Calculated properties

Crystal	Symmetry	Case	expt.	Functional	Remark	Result
Sc-Ti-Cu compound Sc2TiCu	P4/mmm, #123	-1.5% strain along [001], no Poisson relaxation	-	LDA (VWN)	-	calculated band gap E_g 0.00 eV
FePSe	P21/c, #14	-0.75% uniaxial deformation along [001]	-	HSE06	-	d_max from P to its first coordination shell 2.325 Å; ⟨ε_⊥⟩ 0.110 %
sodium indium bismuth iodide (Na2InBiI6)	R3, #146	+1% equibiaxial strain in (0001)	-	LDA	doubtful	CBM effective mass 0.62 m₀
Ca2HfTiO6	I4/m	+1.6% uniaxial strain along [100]	-	LAK	-	calculated E_g (direct) 3.633 eV
ZnInGaSe3Te	P1, #1	+2.4% strain along [100], no Poisson relaxation	-	PBEsol+D3(BJ)	-	directionally averaged hole effective mass (harmonic mean) 0.293 m₀
SrCaCd4Al4N8	P1, #1	-	-	r2SCAN	doubtful	directionally averaged hole effective mass (harmonic mean) 1.215 m₀
ScCsSe2O8	P-3m1, #164	at the lattice parameters of ScTlSe2O8	-	r2SCAN	-	⟨d_NN⟩ 1.795 Å; Cs-site bond length averaged over the 12 nearest neighbours 3.176 Å
lead oxide (Pb3O4)	Pbam, #55	6 GPa	Pb3O4 (P42/mbc) at ambient pressure: band gap 2.1 eV (powder, optical)	HISS	-	calculated band gap E_g 2.15 eV
lithium calcium silver arsenide (Li2CaAg2As2)	R-3m, #166	-	-	HSE06	doubtful: it includes the strain energy of another functional's geometry	heat of formation -0.70 eV/atom
Mg2HgZnS4	Cm	-	-	MACE-MPA-0 (machine-learned potential)	-	V/N 23.3 Å^3/atom
CuGeBiSe	R3m, #160	-	-	MACE-MPA-0 (machine-learned potential)	-	V/N 26.7 Å^3/atom
Al2SbAs	R-3m	-	-	PET-OMat-S (machine-learned potential)	-	V/N 27.6 Å^3/atom
pyrite-type MnTe2	-	-	formation enthalpy -125.6 kJ/mol	r2SCAN	doubtful: it includes the strain energy of another functional's geometry	heat of formation -0.39 eV/atom
Au2CdSiS2Se2	C2, #5	-	-	r2SCAN	-	V/N 23.8 Å^3/atom
Ta2MoWCo8	P-4m2	-	-	r2SCAN	-	n at 589 nm 2.587; n at 193 nm 1.318
calcium copper oxide (Ca2CuO3)	Immm, #71	15 GPa	Ca2CuO3 (Immm) at ambient pressure: volume 12.56 Å³/atom (diffraction)	PBEsol	-	V/N 11.0 Å^3/atom
Hf2SnS5Se	P3m1	+1.5% biaxial strain in the (0001) plane	-	LDA	-	calculated E_g (direct) 1.301 eV
RhCo3Ag3Au	P-4m2	-	-	BEEF-vdW	-	reflectivity R(λ = 589 nm) 66.28 %; n at 589 nm 2.205; absorption index k at 589 nm 3.985; n at 193 nm 1.173; absorption index k at 193 nm 1.519
tin selenide (Sn5Se6)	R-3m, #166	-1% equibiaxial strain in (0001)	-	rev-vdW-DF2	-	DOS within ~0.4 eV of E_F 0.457 states/eV per atom; strain energy 0.857 meV/atom; average in-plane stress (tensile positive) -0.556 GPa
indium selenide (InSe)	I4/mmm, #139	+0.5% equibiaxial strain in (001)	-	PBEsol	-	V/N 24.5 Å^3/atom
V-W-In compound V4WIn3	P4/mmm, #123	-	-	r2SCAN	doubtful	net spin moment 0.48 Bohr magnetons per atom
C6H4S4	P21/c, #14	4.5 GPa	-	rVV10	-	calculated E_g (direct) 0.870 eV
Zn7S3Te4	R3m, #160	-	-	PBEsol	-	calculated band gap E_g 0.26 eV
Ge3Bi2Se2Te4	R3m	-	-	rev-vdW-DF2	-	heat of formation -0.15 eV/atom
V-Mn-Ir compound V2MnIr9	P4/mmm, #123	-	-	r2SCAN	not the ground state	DOS within ~0.4 eV of E_F 0.640 states/eV per atom; near-E_F spin polarization 22.30 %; shear modulus (VRH average) 206.9 GPa; E_VRH 511.4 GPa; elastic stiffness c11 524.2 GPa; elastic stiffness c12 223.3 GPa
Y3AsO6	R-3	-	-	MACE-MPA-0 (machine-learned potential)	without LO-TO splitting	ω_max(Γ) 530 cm-1
VSn3S4Te4	P3m1, #156	-	-	HSE06	-	net spin moment 0.14 Bohr magnetons per atom
Sc2S2Te	Immm	-	-	GW (G0W0 from r2SCAN)	-	calculated E_g (direct) 2.671 eV
calcium cadmium zinc selenide (Ca2CdZnSe4)	I-42m, #121	-	-	vdW-DF2	-	directionally averaged hole effective mass (harmonic mean) 2.028 m₀
Cu-In-Sn compound Cu6InSn	P-6m2, #187	-	-	PBEsol	-	heat of formation -0.02 eV/atom
Ca6SnSiO2	P4/mmm, #123	P4/mmm-ordered, unlike-pair fraction 67%	-	HSE06	-	crystallographic density D_x 3.209 g/cc; ⟨d_NN⟩ 2.579 Å
SnSi5N8	F-43m, #216	-	-	HSE06	-	V/N 9.0 Å^3/atom